1. IrBaNaH6 (#216), Ru at the Ir position, 1 in 4: LAK calculated widest gap near the Fermi level 2.602 eV
2. Ta2BaAs2O11 (#166), Nb at the Ta position, 12.5% Nb: DFT-HSE06 calculated widest gap near the Fermi level 4.297 eV, calculated gap between filled and empty levels 4.297 eV
3. CsH6AsC2Se2 (C2/c): GW (G0W0 from r2SCAN) calculated widest gap near the Fermi level 4.739 eV, calculated gap between filled and empty levels 4.739 eV
4. MnCaF5 (#15): DFT-PBEsol (remark: not the ground state) calculated widest gap near the Fermi level 0.616 eV, calculated gap between filled and empty levels 0.092 eV
5. ZrLi2K2Te4 (#5), Y at the Zr position, 1 in 4: DFT-HSE06 calculated widest gap near the Fermi level 2.079 eV, calculated gap between filled and empty levels 0.000 eV
6. Au4K16TeCl11 (#139): DFT-HSE06 (remark: doubtful: the run may have ended in a false, metastable or unconverged electronic or spin state) calculated widest gap near the Fermi level 3.302 eV, calculated gap between filled and empty levels 0.000 eV
7. Cd6S5Se (#21), neutral antisite Se on the S sublattice (site 2 of 3), 24-atom cell: r2SCAN+D3(BJ)-ATM calculated widest gap near the Fermi level 1.437 eV, calculated gap between filled and empty levels 1.437 eV
8. Al5GaP6 (#146), Ni at the Al position (site 2 of 3), 1 in 20: r2SCAN+rVV10 calculated widest gap near the Fermi level 1.381 eV, calculated gap between filled and empty levels 0.324 eV
9. AlNaRb2H6 (#225), neutral H self-interstitial, 40-atom cell: DFT-HSE06 calculated widest gap near the Fermi level 1.958 eV, calculated gap between filled and empty levels 0.685 eV, net spin moment of the cell 1 μB, largest spin moment on one atom 0.060 μB
10. AuLaOS (#67), neutral Au vacancy, 32-atom cell: DFT-PBEsol calculated widest gap near the Fermi level 1.094 eV, calculated gap between filled and empty levels 0.000 eV
11. Cs2Sn2O3 (R-3m), neutral O vacancy, 28-atom cell: DFT (LDA) calculated widest gap near the Fermi level 0.302 eV, calculated gap between filled and empty levels 0.302 eV
12. HgZnTe2 (Pna21), neutral Zn-on-Hg antisite, 32-atom cell: DFT (LDA) calculated widest gap near the Fermi level 0.242 eV, calculated gap between filled and empty levels 0.242 eV
13. VNbO5 (#5): DFT-PBEsol calculated widest gap near the Fermi level 1.830 eV, calculated gap between filled and empty levels 1.830 eV
14. Cd2RbCsP2 (#164): DD-RSH-CAM calculated widest gap near the Fermi level 1.046 eV, calculated gap between filled and empty levels 1.046 eV
15. Ag2ZnCl4 (I-4), Se substituting for Cl, 12.5% Se: B1WC (remark: doubtful: the cells may differ in a second way, such as a distortion that only some of them made, so their differences needn't come from the stated change) calculated widest gap near the Fermi level 1.548 eV, calculated gap between filled and empty levels 1.233 eV, largest spin moment on one atom 0.434 μB
16. Ga2SeS, I at the Se position in a sheet, 1 in 8: DFT (LDA) calculated widest gap near the Fermi level 1.423 eV, calculated gap between filled and empty levels 0.057 eV
17. chalcopyrite copper gallium selenide, Tl at the Ga position, 6.25% Tl: DFT-HSE06 calculated widest gap near the Fermi level 1.230 eV, calculated gap between filled and empty levels 1.230 eV [observed: undoped CuGaSe2 (chalcopyrite, I-42d): band gap = 1.67 eV]
18. Ba2BiTaO6 (R-3), Nb substituting for Ba, 1 in 6: r2SCANh calculated widest gap near the Fermi level 1.169 eV, calculated gap between filled and empty levels 1.012 eV, net spin moment of the cell 1 μB, largest spin moment on one atom 0.149 μB [observed: Ba2BiTaO6 (R-3): band gap = 3.2 eV (film, 40 nm, optical absorption)]
19. melilite-type strontium zinc silicate, Bi at the Si position, 1 in 8: DD-r2SCANH (remark: doubtful) calculated widest gap near the Fermi level 4.170 eV
20. β-indium monoselenide: HSE06+D3(BJ) calculated widest gap near the Fermi level 1.240 eV, calculated gap between filled and empty levels 1.240 eV [observed: band gap = 1.27 eV (300 K, optical absorption)]
21. ZnHg2Se3 (#156), Cl at the Se position (next to 4 Hg), 1 in 12: DFT-HSE06 calculated widest gap near the Fermi level 0.317 eV, calculated gap between filled and empty levels 0.000 eV
22. SnGe2SiO8 (#10): SCAN0 calculated widest gap near the Fermi level 4.973 eV, calculated gap between filled and empty levels 4.973 eV
23. Ga2O3 (gallium(III) oxide) (#160), neutral O vacancy (site 3 of 3), 35-atom cell: DD-RSH-CAM calculated widest gap near the Fermi level 2.803 eV, calculated gap between filled and empty levels 2.557 eV [observed: undoped Ga2O3 (γ, defect spinel): band gap = 5.0 eV]
24. beta-B3Si: B1WC calculated widest gap near the Fermi level 2.296 eV, calculated gap between filled and empty levels 2.296 eV [observed: band gap = 2.0 eV (diffuse reflectance)]